Computed values

Task: estimate the PET-OMat-S (machine-learned potential) result for Ba2HfS2Se2 (I4/mmm, no. 139) (under biaxial strain of -1.2% in the (001) plane).
Answer: atomic volume 29 A^3/atom

Task: estimate the r²SCAN result for CaYNi2As2 (P-3m1, no. 164).
Answer: atomic volume 19 A^3/atom

Q: What does PET-OMAD-S (machine-learned potential) give for WMoSi2 (P4mm, no. 99)?
A: The atomic volume is 14 A^3/atom.

Q: What does LDA give for rock-salt NbC (Fm-3m)?
A: The atomic volume is 11 A^3/atom.
Experiment gives it a volume of 11.16 Å³/atom (diffraction).

Task: estimate the vdW-DF3-opt1 result for Zr3S4Se2 (P31m, no. 157).
Answer: atomic volume 23 A^3/atom

Task: estimate the r2SCAN-L result for La2Ge2Se (R-3m, no. 166).
Answer: atomic volume 26 A^3/atom

Task: estimate the r²SCAN result for RhAsSe (Pmn2_1, no. 31).
Answer: atomic volume 18 A^3/atom

Q: What does PBEsol give for SrCdBiF (P4/nmm, no. 129)?
A: The atomic volume is 24 A^3/atom.

Q: What does SevenNet-0 (machine-learned potential) give for NaAgFeBr4 (P2/m, no. 10)?
A: The atomic volume is 28 A^3/atom.

Q: What does TPSS give for BaSn2Te3 (P-3m1, no. 164)?
A: The atomic volume is 36 A^3/atom.

Task: estimate the HSE06 result for BaGeF6 (R-3, no. 148).
Answer: atomic volume 19 A^3/atom
When BaGeF6 (R-3m) is measured, the volume is 13.63 Å³/atom (diffraction).

Task: estimate the vdW-DF-cx result for Ga3PAs2 (I-4m2, no. 119) (under biaxial strain of +2.4% in the (001) plane).
Answer: atomic volume 23 A^3/atom

Task: estimate the r²SCAN result for Cu3As2O8 (P-1, no. 2) (remark: not the ground state).
Answer: atomic volume 12 A^3/atom
Experiment gives Cu3As2O8 (P21/c) a volume of 11.89 Å³/atom (diffraction).

Task: estimate the PBEsol result for LuSc2F9 (R-3).
Answer: atomic volume 13 A^3/atom

Q: What does PBEsol give for Cd4ZnS4Te (I-4m2)?
A: The atomic volume is 25 A^3/atom.

Task: estimate the LDA result for CaZr2Pt2 (I4/mmm).
Answer: atomic volume 22 A^3/atom

Q: What does optPBE-vdW give for Cu8Co (I4/mmm, no. 139)?
A: The atomic volume is 12 A^3/atom.

Q: What does r²SCAN give for NbMo (Cmmm, no. 65)?
A: The atomic volume is 17 A^3/atom.

Task: estimate the r²SCAN result for Pd2Ni4AgAuSn4 (Immm, no. 71).
Answer: atomic volume 18 A^3/atom

Task: estimate the GFN1-xTB (tight binding) result for InGa2P2As (I-4m2, no. 119) (under biaxial strain of +2.4% in the (001) plane).
Answer: atomic volume 24 A^3/atom

Q: What does r²SCAN give for Ba2ZrSnN4 (I-4, no. 82)?
A: The atomic volume is 19 A^3/atom.

Task: estimate the HSE06 result for Ni6Zn2N (Fm-3m, no. 225).
Answer: atomic volume 11 A^3/atom

Task: estimate the r2SCAN+SOC result for Zr3MoIn2C2 (P3m1, no. 156).
Answer: atomic volume 17 A^3/atom

Q: What does SevenNet-0 (machine-learned potential) give for Zr2WN3 (C2/m, no. 12)?
A: The atomic volume is 12 A^3/atom.

Q: What does SevenNet-l3i5 (machine-learned potential) give for ZrTi5AgIn (Pmm2, no. 25)?
A: The atomic volume is 18 A^3/atom.

Task: estimate the r²SCAN result for Sr2Ir2AlSi (P4mm, no. 99).
Answer: atomic volume 24 A^3/atom

Q: What does rSCAN give for Ti2AlSb3 (P-4m2, no. 115)?
A: The atomic volume is 20 A^3/atom.

Task: estimate the PBEsol result for HfGa3 (Fmmm, no. 69).
Answer: atomic volume 17 A^3/atom
As measured, HfGa3 (I4/mmm) has a volume of 17.01 Å³/atom (diffraction).

Task: estimate the AM05 result for AlInSe2 (P4/mmm, no. 123).
Answer: atomic volume 22 A^3/atom

Q: What does PBEsol give for HfO2 (Pca2_1, no. 29) (at 2.5 gigapascals)?
A: The atomic volume is 11 A^3/atom.
When HfO2 (P21/c) at ambient pressure is measured, the volume is 11.53 Å³/atom (diffraction).

Task: estimate the SG4 result for BeCdGe2Bi4 (I-4, no. 82).
Answer: atomic volume 31 A^3/atom

Task: estimate the HSEsol result for HfVW2 (F-43m, no. 216).
Answer: atomic volume 16 A^3/atom